Simulation summary

Formula & Space group & System & Method & Remark & Result & measured \\
\hline
Cs₂AgAuTiS₄ & C222 & - & DFT-PBEsol & without LO-TO splitting & highest zone-center phonon 404 cm⁻¹ & - \\
Y₂SiS & P4/mmm & - & RPA@r2SCAN & - & formation energy -1.61 eV per atom & - \\
InAl₃Sb₂As₂ & Cm & - & DFT-r2SCAN & without LO-TO splitting & highest zone-center phonon 354 cm⁻¹ & - \\
SrSnF₆ & P312 & sheared by +5.4% between the [112̄0] and [11̄00] axes & DFT-PBEsol & without LO-TO splitting & highest zone-center phonon 570 cm⁻¹ & - \\
Zn₂SnSiO₆ & R3 & ε_biax = +3.6% in the (112̄0) plane & rigid-ion Morse (force field) & - & energy relative to the unstrained cell 25.38 meV/atom; mean in-plane stress, positive in tension 9.784 GPa & - \\
Be₂Zn₂SeS₃ & Cm & - & DFT-PBEsol & - & longitudinal speed of sound in a polycrystal 6.058 km/s; transverse speed of sound in a polycrystal 3.402 km/s; elastic Debye temperature 436.3 K & - \\
rock-salt thallium(I) bromide & - & - & optB88-vdW & - & volume 37.4 Å³ per atom & TlBr (Pm-3m): volume = 31.52 Å³/atom (diffraction) \\
CoNiIn₂ & P4/mmm & - & DFT-PBEsol & without LO-TO splitting & highest zone-center phonon 197 cm⁻¹ & - \\
NaTbO2 & I41/amd & - & DFT-HSE06 & - & largest spin moment on one atom 5.882 μB & - \\
SrPbO₂ & Pmmn & - & DFT-PBEsol & doubtful: two programs disagree under PBEsol & hole mass (harmonic mean over directions) 1.357 m_e & - \\
RuAl₇ & Pmmm & - & PET-OMAD-S (machine-learned potential) & - & volume 15.2 Å³ per atom & - \\
Nb₃MoS₈ & R3m & ε_biax = -3% in the (0001) plane & optB88-vdW & - & density of states within about 0.4 eV of the Fermi level 0.630 states/eV per atom & - \\
wurtzite AlN & P63mc & -3.6% biaxial strain in the (10-10) plane & HSE06+BSE & - & refractive index at 589 nm with excitons 2.206 & unstrained AlN (P63mc): refractive index = 2.15 (at 413.3 nm) \\
BaSiTe₃ & C2/m & - & GLLB-SC & - & electron effective mass 0.76 electron masses & - \\
NaLi₃Be₂S₄ & Cm & 2 GPa & DFT-HSE06 & - & calculated band gap 5.11 eV & - \\
copper metasilicate (CuSiO₃) & Pmma & uniaxial strain ∥ [010]: -3% & LC-ωPBE & not the ground state & largest spin moment on one atom 0.766 μB & - \\
Zr2CrN & P-3m1 & - & DFT-r2SCAN & - & transverse speed of sound in a polycrystal 3.586 km/s; elastic Debye temperature 465.4 K & - \\
YRhTe & F4̄3m & same cell size and shape as ScRhTe & B3LYP & - & calculated band gap 1.66 eV & - \\
NbNiCuIn & F4̄3m & - & BLYP & - & formation energy 0.06 eV per atom & - \\
Sc₄NS₃ & Cmmm & - & DFT-PBEsol & - & volume 15.6 Å³ per atom & - \\
L10 CoPt & - & - & DFT-HSE06 & doubtful: the cell isn't fully relaxed & magnetic moment 1.34 μB per atom & net moment = 1.2 μB/atom \\
LaCl & C2/m & - & optPBE-vdW & doubtful: this method may have relaxed the cell to another structure than the given one & highest zone-centre vibration of the computed cell 228.3 cm⁻¹ & - \\
MgYCu2Ga2 & P-3m1 & on the lattice of MgYIr2Ga2 & DFT-r2SCAN & - & phonon-limited resistivity at 300 K 20.4 μΩ cm & - \\
TiAuAl & P63/mmc & - & PET-OMat-S (machine-learned potential) & - & volume 16.5 Å³ per atom & - \\
LuAu₂Si₂ & I4/mmm & - & TM & - & density of states within about 0.2 eV of the Fermi level 0.208 states/eV per atom & - \\
ZrSnSe4 & C2/m & on the lattice of ZrTiSe4 & r2SCAN-L & - & density of states within about 0.2 eV of the Fermi level 0.182 states/eV per atom & - \\
ZrMnZn₄ & F4̄3m & - & MACE-MPA-0 (machine-learned potential) & - & longitudinal speed of sound in a polycrystal 4.301 km/s; transverse speed of sound in a polycrystal 2.338 km/s; elastic Debye temperature 311.2 K & - \\
Sn₄SSeTe₂ & R3̄m & same cell size and shape as Pb₄SSeTe₂ & DFT-PBEsol & without LO-TO splitting & highest zone-center phonon 171 cm⁻¹ & - \\
YbNi₂Si₂ & I4/mmm & - & N12 & without LO-TO splitting & highest zone-center phonon 416 cm⁻¹ & - \\
Pt₃Ag & Cmmm & - & DFT-HSE06 & - & volume 15.5 Å³ per atom & Pt3Ag (Pm-3m): volume = 14.83 Å³/atom (diffraction) \\
MgZn4Se5 & I-4m2 & -1.5% biaxial strain in the (001) plane & DFT-r2SCAN & - & energy relative to the unstrained cell 2.520 meV/atom; mean in-plane stress, positive in tension -1.169 GPa & - \\
WVSiGe3 & Cm & - & HISS+SOC & - & density of states within about 0.2 eV of the Fermi level 0.268 states/eV per atom & - \\